TiPtSi in F-43m by DSH -> calculated direct gap Eg,dir 2.527 eV
In2Ga3N5 in R3m by r2SCAN50 -> calculated direct gap Eg,dir 4.014 eV; vs lab value: In2Ga3N5 (alloy, P63mc): band gap = 2.05 eV (film, optical transmission)